crystal	space group	case	measured	functional	remark	result
NbAlO$_{4}$	P2/c, no. 13	-	-	SevenNet-l3i5 (machine-learned potential)	without LO-TO splitting	maximum zone-center phonon frequency (no LO-TO splitting) 798 cm⁻¹
L12 FeNi$_{3}$	-	-1.2% biaxial strain parallel to (001)	unstrained FeNi3 (Cu3Au type, Pm-3m): ordered moment = 2.97 μB (for Fe, ordered, neutron diffraction)	AM05	-	electronic DOS in a window of about ±0.2 eV centered on the Fermi energy 0.726 states/eV per atom; Fermi velocity averaged over the Fermi surface 3.265 10⁵ m/s; spin polarization near the Fermi level -58.39 %; highest spin magnetic moment among all atomic sites 2.742 μB
CaNS3	R-3	on the lattice of CaNSe3	-	vdW-DF-cx	doubtful: the gap is so narrow that the bands may be crossed or inverted	computed direct band gap 0.360 eV
Cu$_{4}$Eu$_{2}$BaSi$_{16}$	I4/mmm, no. 139	-	-	PBE+U	-	a 6.094 Å; c-axis length 22.28 Å
W	Im-3m	-	density = 19.25 g/cm³ (near STP), a = 3.15 Å (bcc, 298 K)	PBEsol	-	density 19.42 g/cc; average nearest-neighbour interatomic distance 2.733 Å; a 3.156 Å; ⟨d⟩ from the W site to its 8 NNs 2.733 Å
Ag$_{3}$YC	Pm-3m, no. 221	-	-	PBEsol	-	electronic DOS in a window of about ±0.2 eV centered on the Fermi energy 0.751 states/eV per atom
Li4PCl	R-3m	-	-	PBEsol	-	atomic volume 18.0 A^3/atom
TaScSr$_{2}$O$_{6}$	Amm2, no. 38	+5.4% shear, axes [001] and [100]	-	mBJ	doubtful: the cell may not be fully relaxed	computed energy gap 2.62 eV
Ni$_{3}$Zr$_{5}$B	P6$_{3}$/mcm, no. 193	-	-	PBE	-	atomic volume 16.8 A^3/atom
Gd2Au2GaP	P-6m2	at 8 GPa	-	r2SCAN	-	computed energy gap 0.00 eV
SnHfSi$_{2}$O$_{8}$	I-4m2, no. 119	-	-	r2SCAN	without LO-TO splitting	maximum zone-center phonon frequency (no LO-TO splitting) 1018 cm⁻¹
AlGaSc$_{2}$O$_{6}$	P-6m2, no. 187	-	-	SevenNet-l3i5+D3(BJ) (machine-learned potential)	-	atomic volume 10.8 A^3/atom
WTa$_{2}$C$_{3}$	C2/m, no. 12	-	-	PET-OMAD-S (machine-learned potential)	-	lowest zone-center optical phonon frequency (negative if imaginary) -76.96 cm⁻¹
InBa$_{2}$SbSe$_{5}$	Cmc2$_{1}$, no. 36	-1.5% biaxial strain parallel to (001)	InBa2SbSe5 (Cmc21): a = 4.305, b = 18.968, c = 13.034 Å (153 K, diffraction, on the paper's own axes); unstrained InBa2SbSe5 (orthorhombic): density = 5.65 g/cm³ (153 K, calculated from X-ray cell)	LDA	-	a 4.194 Å; lattice parameter b 18.47 Å; c-axis length 13.11 Å; density 5.928 g/cc; average nearest-neighbour interatomic distance 2.753 Å; smallest first-neighbour distance of barium 3.185 Å
GaInAsSb	Pmm2, no. 25	-1.5% biaxial strain parallel to (010)	-	PET-OMat-S (machine-learned potential)	-	atomic volume 29.2 A^3/atom
Sn$_{3}$TiS$_{6}$Se$_{2}$	Cm, no. 8	-	-	PET-MAD-S 1.6+D3(BJ) (machine-learned potential)	-	lowest zone-center optical phonon frequency (negative if imaginary) 55.00 cm⁻¹
Co$_{3}$Fe$_{3}$O$_{8}$	R-3m, no. 166	-	-	PBE+U	-	atomic volume 10.7 A^3/atom
ZnCdSi	P-6m2, no. 187	-	-	PBE	-	a 4.205 Å; density 5.864 g/cc; average nearest-neighbour interatomic distance 2.621 Å; smallest first-neighbour distance of silicon 2.428 Å; largest Si–ligand distance in the first coordination shell 2.483 Å
In4PAs3	Cm	-	-	GFN1-xTB (tight binding)	-	atomic volume 27.7 A^3/atom
Al$_{2}$W$_{3}$Ti$_{3}$C$_{4}$	P3m1, no. 156	-	-	vdW-DF-cx	-	electronic DOS in a window of about ±0.4 eV centered on the Fermi energy 0.382 states/eV per atom
ordered TlCl$_{0.5}$I$_{0.5}$	Amm2, no. 38	[100] axis strained by -4.5%, remaining dimensions unchanged	-	PBEsol	-	computed direct band gap 1.687 eV
SnMgO$_{2}$	P2$_{1}$/m, no. 11	+0.5% axial strain in the [010] direction	-	r²SCAN0	-	computed direct band gap 4.077 eV
PbCdSe$_{2}$	R-3m, no. 166	-	-	PBE	-	m$_{h}$* (harmonic average over directions) 0.446 m0
CoKF$_{3}$	P4/mmm, no. 123	-2% axial strain in the [100] direction	unstrained CoKF3 (P4/mmm): ordered moment = 3.33 μB (powder, for Co, neutron diffraction)	HSEsol	-	highest spin magnetic moment among all atomic sites 2.767 μB
NbZrSi$_{2}$	Immm, no. 71	-	-	PET-OMat-S (machine-learned potential)	-	atomic volume 17.1 A^3/atom
Zn$_{2}$PI	-	2D sheet	-	PBE	doubtful	ionisation energy 4.36 eV
rock-salt NaCl	Fm-3m	-	volume = 22.42 Å³/atom (295 K, diffraction)	LAK	-	atomic volume 21.3 A^3/atom
SiO2	C2	at 10 GPa	SiO2 (phase not stated) at ambient pressure: density = 2.65 g/cm³ (crystalline)	PBE	-	a 6.480 Å; lattice parameter b 12.34 Å; c-axis length 4.679 Å; density 2.472 g/cc; average nearest-neighbour interatomic distance 1.611 Å; smallest first-neighbour distance of oxygen 1.589 Å
Ga$_{6}$InN$_{2}$Sb$_{5}$	R3m, no. 160	-	-	PBEsol	-	density 5.725 g/cc; average nearest-neighbour interatomic distance 2.382 Å; a 4.077 Å; c-axis length 70.72 Å; ⟨d⟩ from the N site to its 4 NNs 2.269 Å
CaGaGeH	P3m1	-	-	r2SCAN	-	m$_{h}$* (harmonic average over directions) 0.256 m0
MgSiN$_{2}$	R3m, no. 160	-	MgSiN2 (Pna21): smallest direct gap = 6.35 eV (film, optical transmittance)	GW (G₀W₀@PBE)	-	computed direct band gap 3.183 eV
NbZrHf$_{2}$O$_{8}$	P-4m2, no. 115	-1.5% axial strain in the [110] direction	-	PBE	-	elastic strain energy 3.131 meV/atom; uniaxial stress (+ tensile, − compressive) -5.783 GPa